Computed values

| Crystal | Space group | Case | Method | Remark | Result | lab value |
|---|---|---|---|---|---|---|
| NaCl-type PaAs | - | - | r²SCAN+rVV10 | - | volume 24 Å³/atom | - |
| BeSe | P63/mmc | - | hybrid DFT (HSE06) | without LO-TO splitting | highest zone-center phonon frequency 525 cm-1 | BeSe (F-43m): highest zone-centre phonon = 501 cm⁻¹ (film, Raman scattering) |
| tetragonal LiKSe | P4/nmm, no. 129 | - | DFT (r2SCAN) | - | formation energy -1.4 eV/atom | - |
| rhombohedral InRbO2 | R-3m, no. 166 | - | DFT (r2SCAN) | - | mean electron effective mass 0.31 m_e | - |
| hcp Mg | P63/mmc, no. 194 | - | DFT (r2SCAN) | - | plasma energy in r2SCAN 7.38 eV; resistivity at 300 K of a square wire 8 nm wide in r2SCAN 13.4 μΩ cm; phonon-limited resistivity at 77 K by Ziman's formula in r2SCAN 0.52 μΩ cm; rise of the phonon-limited resistivity with temperature at 300 K in r2SCAN 0.376 % per K; Drude lifetime of the electrons at 300 K in r2SCAN 21.7 fs; ratio of the highest to the lowest resistivity by direction 1.19 | - |
| orthorhombic Li2GeO3 | Cmc21, no. 36 | - | hybrid DFT (HSE06) | - | formation energy -2.0 eV/atom | - |
| hexagonal LiKTe | P63/mmc, no. 194 | - | r²SCAN+rVV10 | - | static dielectric constant 8 | - |
| rhombohedral BiBa2Br | R-3m, no. 166 | - | r²SCAN+rVV10 | - | density 5.53 g/cm³; energy above competing phases 50 meV/atom; cohesive energy 3.82 eV/atom | - |
| RhH2 | Fm-3m | - | linear response in r²SCAN | - | electron-phonon coupling λ 0.37 | - |
| antiperovskite AlLa3N | - | - | DFT-PBEsol | - | rise of the phonon-limited resistivity with temperature at 300 K 0.36 % per K | - |
| L10 NiCo | - | - | DFT (r2SCAN) | - | largest atomic moment 2.01 μB; magnetisation 1.42 T; size of the spin polarisation at Fermi level 57 %; lead of parallel spins over the best other order 120 meV per magnetic atom | Co0.5Ni0.5 (alloy, Fm-3m): saturation moment per atom = 1.14 μB; NiCo (Fm-3m): ordered moment = 1.8 μB (for Co, neutron diffraction) |
| cubic AlAu2Sc | Fm-3m, no. 225 | - | DFT (r2SCAN) | - | volume 18 Å³/atom | - |
| cubic BeZn3Se4 | P-43m, no. 215 | - | r²SCAN+rVV10 | without LO-TO splitting | highest zone-center phonon frequency 455 cm-1 | - |
| Tl2HgGeSe4 | I-42m | - | r²SCAN+rVV10 | - | formation energy -0.4 eV/atom | - |
| rhombohedral Sr2SbI | R-3m, no. 166 | - | r²SCAN+rVV10 | - | static dielectric constant 11 | - |
| YNiSb | F-43m | - | hybrid DFT (HSE06) | - | computed band gap 0.5 eV | - |
| half-Heusler CdLiSb | - | - | r²SCAN+rVV10, harmonic | - | top of the phonon spectrum by r2SCAN 284 cm⁻¹; most imaginary phonon (negative, or 0 if there is none) by r2SCAN 0 cm⁻¹; lowest optical phonon at Γ (negative if imaginary) by r2SCAN 131 cm⁻¹; mean frequency of Sb's vibrations by r2SCAN 110 cm⁻¹; root-mean-square displacement of Sb along one axis at 0 K by r2SCAN 0.0405 Å; mean force constant of Sb by r2SCAN 104 N/m | - |
| monoclinic ZrK2F6 | C2/c, no. 15 | - | r²SCAN+rVV10 | - | net magnetic moment 0.0 μB/atom | - |
| cubic SnLa3N | Pm-3m, no. 221 | - | DFT (r2SCAN) | - | net magnetic moment 0.0 μB/atom | - |
| cubic PtCaSi | P213, no. 198 | (110) surface plane | DFT (r2SCAN) | - | surface energy 1.2 J/m2 | - |
| tetragonal BiCa2H2 | I4/mmm, no. 139 | - | DFT (r2SCAN) | - | volume 20 Å³/atom | - |
| hexagonal ZnLiP | P63mc, no. 186 | - | DFT (r2SCAN) | - | highest zone-centre line's slope with pressure 5.29 cm⁻¹ per GPa; highest zone-centre line's Grüneisen parameter 1.07; highest Raman-active line's slope with pressure 5.38 cm⁻¹ per GPa; least Grüneisen parameter of a zone-centre line above 50 cm⁻¹ 0.85; bulk modulus under hydrostatic pressure 69 GPa; highest vibration at Γ, without the longitudinal shift 341 cm⁻¹ | ZnLiP (F-43m): highest zone-centre phonon = 363 cm⁻¹ (Raman scattering) |
| orthorhombic Al2NiCe | Cmcm, no. 63 | - | PBEsol, quasi-harmonic to first order | - | mean linear thermal expansion from 300 to 1000 K by PBEsol 9.5 10⁻⁶/K; mean linear thermal expansion at 300 K by PBEsol 8.4 10⁻⁶/K; mean Grüneisen parameter at 300 K by PBEsol 0.88; thermal pressure coefficient at 300 K by PBEsol 1.93 MPa/K | - |
| D019 Rh3Mo | - | - | DFT-PBEsol | - | phonon-limited resistivity at 300 K along the best direction 17.27 μΩ cm; ratio of the highest to the lowest resistivity by direction 1.04; phonon-limited resistivity at 77 K by Ziman's formula 2.05 μΩ cm; rise of the phonon-limited resistivity with temperature at 300 K 0.38 % per K; Drude lifetime of the electrons at 300 K 11.4 fs; plasma energy in PBEsol 4.93 eV | - |